First-principles data

According to r2SCAN meta-GGA, Pd₃Au₄Sn (P4mm) has a volume of 16.9 Å³/atom.
According to r2SCAN+U, V₇O₁₂ (P-1) has a volume of 10.1 Å³/atom.
At the r2SCAN+U level, Tl₂FeAlO₄ (I-4) shows a volume of 15.9 Å³/atom.
At the r2SCAN+rVV10 level, Na3GdCl6 (R-3) shows a volume of 26.2 Å³/atom.
According to r2SCAN meta-GGA, Ba2In2O5 (Ima2) has a volume of 17.0 Å³/atom. When it is measured, the volume is 16.97 Å³/atom (diffraction).
According to HSE06 hybrid DFT, NaNO₂ (Imm2) has a volume of 13.5 Å³/atom. In experiments on it, the volume is 13.00 Å³/atom (30 K, diffraction).
At the r2SCAN+U level, Ag₂V₂F₁₅ (C2/m) shows a volume of 16.2 Å³/atom.
According to PBE+D3, CuBr (R3m) has a volume of 19.5 Å³/atom. Experimentally, CuBr (F-43m) has a volume of 23.09 Å³/atom (diffraction).